First-principles data

Calculations on rubidium bromide (Pm-3m) (+1% equibiaxial strain in (001)) with DFT-LDA yield a crystallographic density Dx of 4.334 g/cm3, a mean distance to the closest neighbouring atom of 3.453 Å, a min. Rb–1NN distance of 3.453 Å, a longest center-to-vertex distance in the Rb coordination polyhedron of 3.453 Å and a strain along the (001) plane normal of -0.503 %. Measurements on unstrained RbBr (Fm-3m) find a density of 3.349 g/cm³ (single crystal, 300 K). With DFT (PBE), we obtain for lead(II) fluoride (Fm-3m) a crystallographic density Dx of 7.540 g/cm3, a mean distance to the closest neighbouring atom of 2.598 Å, an a of 6.000 Å and a ⟨dNN⟩ (Pb site, 8-fold coordination) of 2.598 Å. Experiment gives it a density of 7.79 g/cm³ (fluorite, single crystal, 300 K, X-ray density) and a = 5.927 Å (β, fluorite type). Calculations on InGa3Al2N6 (Cm) with HSE06@PBE yield a calculated energy band gap of 2.8 eV. With HSE06@PBE, we obtain for a 2D form of GaIn3Se3S (-1.5% equibiaxial in-plane strain) a calculated min. direct gap of 2.686 eV. Calculations on a 2D form of SnZrSe4 with MS2 yield a density of states N(E) averaged over approximately EF ± 0.2 eV of 0.161 states/eV per atom. With GW (G0W0@PBE), we obtain for NaAlH4 (I41/a) (-4.5% biaxial strain in the (001) plane) a calculated energy band gap of 6.8 eV. With DFT (PBE), we obtain for Al6P5As (P3m1) (at a pressure of 2 GPa) a reciprocal of the direction-averaged inverse hole effective mass of 0.395 m_e. With MACE-MPA-0 (machine-learned potential), we obtain for Zn7CuO8 (Amm2) (remark: without LO-TO splitting) a maximum zone-center phonon frequency (no LO-TO splitting) of 515 cm⁻¹. With DFT (PBE), we obtain for AlTiAs (Fdd2) (+3.6% equibiaxial strain in (001)) a density of states N(E) averaged over approximately EF ± 0.2 eV of 0.392 states/eV per atom, a strain energy per atom of 34.85 meV/atom and an avg. in-plane stress (+ = tension) of 9.301 GPa. Calculations on Ta2LaCaO6 (Fm-3m) with r2SCAN meta-GGA yield an E_form of -3.0 eV per atom. With PET-OMat-S (machine-learned potential), we obtain for Ga2InN3 (I-4m2) (uniaxial [001] strain of +2%) a strain energy per atom of 2.347 meV/atom and an applied uniaxial stress (σ > 0 for tension) of 2.918 GPa. With AM05, we obtain for L10 NiFe (P4/mmm) (at a pressure of 10 GPa) a density of states N(E) averaged over approximately EF ± 0.2 eV of 0.627 states/eV per atom, an average band velocity magnitude at EF of 4.351 10⁵ m/s, a spin polarization near the Fermi level of -24.66 % and a highest spin moment of any atom of 2.442 μB. When NiFe (alloy, Fm-3m) at ambient pressure is measured, the ordered moment is 2.6 μB (for Fe, neutron diffuse scattering). Calculations on SnSiGe8C2 (Cm) (-1.6% equibiaxial strain in (010)) with DFT (PBE) yield a density of states N(E) averaged over approximately EF ± 0.4 eV of 0.096 states/eV per atom. Calculations on Sn2Ba3 (P4_32_12) (-1.5% strain along the [001] axis, no transverse cell relaxation) with GLLB-SC yield an electron band mass of 0.94 m_e. Calculations on VFe (Pm-3m) with DFT (PBEsol) yield a net magnetization of 0.4 Bohr magnetons per atom. Experimentally, it has a saturation moment per atom of 0.49 μB (CuZn type, 0 K, ordered state). With DFT-LDA, we obtain for ScCdInO4 (R3m) a reciprocal of the direction-averaged inverse hole effective mass of 2.002 m_e, a G_VRH of 37.98 GPa, a Hill-averaged Young's modulus of 105.6 GPa, a single-crystal elastic constant C11 of 227.8 GPa and a single-crystal elastic constant C12 of 152.3 GPa. Calculations on MnFeGe2 (P6/mmm) (+0.5% biaxial strain in the (0001) plane) with PET-OMat-S (machine-learned potential) yield a cell volume per atom of 15 Å³/atom. With MACE-MPA-0 (machine-learned potential), we obtain for AlRu2Nb (P4/mmm) (uniaxial [100] strain of -1.2%) a strain energy per atom of 2.287 meV/atom and an applied uniaxial stress (σ > 0 for tension) of -4.149 GPa. Calculations on RuPt2CoSi4 (Pm) with DFT (PBEsol) yield a cell volume per atom of 14 Å³/atom. With DFT (PBEsol), we obtain for rhombohedral lanthanum gallate (+1.5% equibiaxial strain in (0001)) a strain along the (0001) plane normal of -0.988 %. With DFT (PBEsol), we obtain for Co4GeSi3 (R3) (uniaxial [0001] strain of +1%) a lowest ω_opt(Γ) (< 0 if imaginary) of 181.7 cm⁻¹. Calculations on KGe3P3 (Pmc21) with DFT (PBE) yield an electron band mass of 0.49 m_e. Calculations on zircon-type hafnium silicate with PET-OMat-S (machine-learned potential) (remark: without LO-TO splitting) yield a maximum zone-center phonon frequency (no LO-TO splitting) of 991 cm⁻¹. Experiment gives HfSiO4 (I41/amd) a highest zone-centre phonon of 1022 cm⁻¹ (powder, Raman spectroscopy). Calculations on a 2D form of stannous sulfate (+1% equibiaxial in-plane strain) with r2SCAN meta-GGA yield an E_vac − E_VBM of 8.2 eV.